cubic K (Im-3m, no. 229)
functional: DFT-PBEsol
remark: doubtful
lattice constant a: 5.211 Å
mean distance to the nearest neighbour: 4.513 Å
shortest distance from K to another atom: 4.513 Å
experiment: a = 5.344 Å (bcc, 298 K)

monoclinic In6PAs3Sb2 (Cm, no. 8)
functional: DFT (LDA)
volume: 24.0 Å³/atom

WC (P63mc)
functional: DFT-PBEsol
remark: without LO-TO splitting
highest zone-center phonon frequency: 721 cm-1

tetragonal Cr-Fe-Pt-Ni compound CrFePtNi (P4mm, no. 99)
functional: PET-OMat-S (machine-learned potential)
bulk modulus: 189 GPa

trigonal HfMo5CN5 (P3m1, no. 156)
functional: DFT-PBE
computed band gap: 0.00 eV

cubic Fe (Fm-3m, no. 225)
functional: DFT-PBE
remark: doubtful
density of states within about 0.2 eV of the Fermi level: 1.732 states/eV per atom
mean Fermi velocity: 3.575 10⁵ m/s
shear modulus (Hill average): 172.7 GPa
Young's modulus (Hill average): 431.4 GPa
elastic constant C11: 425.6 GPa
elastic constant C12: 217.3 GPa
experiment: Fe (Im-3m): shear modulus = 80 GPa (average value for common material), Young's modulus = 207 GPa (ingot iron)

rhombohedral ZrNbC2 (zirconium niobium carbide) (R-3m, no. 166)
functional: DFT-PBEsol
volume: 11.8 Å³/atom

Bi5Sb3Se12 (Pm)
functional: r2SCAN+rVV10
mean electron effective mass: 0.36 m_e

hexagonal Tl (P63/mmc, no. 194), under 3 GPa pressure
functional: DFT-PBE
computed band gap: 0.00 eV
experiment: Tl (P63/mmc) at ambient pressure: band gap = 0 eV (a metal, no gap)

BaSrTi2O6 (Fm-3m), -1.5% biaxial strain in the (001) plane
functional: WC
computed band gap: 1.74 eV
experiment: Ba0.5Sr0.5TiO3 (alloy, Pm-3m): optical gap = 3.2 eV (film, spin-coated at 8000 rpm on Si(100), annealed 850 C, reflectance Tauc plot)

orthorhombic Co-Cu-In-Bi compound Co3Cu3In2Bi2 (Pmm2, no. 25)
functional: DFT-PBEsol
net magnetic moment: 0.25 μB/atom

orthorhombic PbSi3CGe3 (Pmm2, no. 25), ε_biax = +1% in the (100) plane
functional: PET-OMAD-S (machine-learned potential)
volume: 19.6 Å³/atom

MoReS4 (molybdenum rhenium sulfide), 2D sheet, strained +2.4% along both in-plane axes
functional: WC
work function: 4.42 eV

monoclinic H4SnN2F2 (C2/m, no. 12), shear strain of +1.5% between the [001] and [010] directions
functional: r2SCAN+D3(BJ)
mean distance to the nearest neighbour: 1.310 Å
shortest distance from Sn to its first shell of neighbours: 2.021 Å
longest distance from Sn to its first shell of neighbours: 2.151 Å

LuB3O6 (C2)
functional: DFT-PBE
density: 3.988 g/cm³
mean distance to the nearest neighbour: 1.460 Å
lattice constant a: 6.201 Å
β of the conventional cell: 94.33 °

cubic NiCo2Se4 (nickel cobalt selenide) (Fd-3m, no. 227), ε_biax = -3% in the (001) plane
functional: PET-OMat-S (machine-learned potential)
energy relative to the unstrained cell: 16.52 meV/atom
mean in-plane stress, positive in tension: -5.551 GPa

orthorhombic AlB3N4 (Pmm2, no. 25)
functional: PBE+D3(BJ)
lattice constant a: 2.640 Å
lattice constant b: 6.383 Å
lattice constant c: 4.706 Å
density: 2.417 g/cm³
mean distance to the nearest neighbour: 1.500 Å

cubic Zn4TeO7 (F-43m, no. 216)
functional: DFT-PBEsol
volume: 13.2 Å³/atom

cubic SnS2 (tin sulfide) (Fd-3m, no. 227), -1.6% [111] uniaxial strain
functional: PBE0@PBE
computed smallest direct gap: 2.737 eV
experiment: unstrained SnS2 (CdI2 type (C6), P-3m1): smallest direct gap = 2.88 eV (direct transition, optical absorption)

monoclinic ZrPtS4 (zirconium platinum sulfide) (C2/m, no. 12), uniaxially strained by +1.6% along [001], zero transverse strain
functional: rVV10
computed smallest direct gap: 0.733 eV

matlockite-type SrFCl, +2.4% (001) biaxial strain, out-of-plane dimension fixed
functional: DFT-PBEsol
static dielectric constant: 10.4
experiment: unstrained SrFCl (P4/nmm): static permittivity = 7 (along c)

monoclinic Re2S3Se (Cm, no. 8)
functional: DFT-PBE
density of states within about 0.2 eV of the Fermi level: 0.276 states/eV per atom

orthorhombic K3YMn2O6 (potassium yttrium manganese oxide) (Pnnm, no. 58)
functional: DFT-r2SCAN
net magnetic moment: 0.00 μB/atom

rhombohedral Sb, under 1.5 GPa pressure
functional: DFT-PBEsol
remark: without LO-TO splitting
highest zone-center phonon frequency: 133 cm-1
experiment: Sb (rhombohedral beta-antimony, R-3m) at ambient pressure: highest zone-centre phonon = 150.1 cm⁻¹ (Raman microscopy)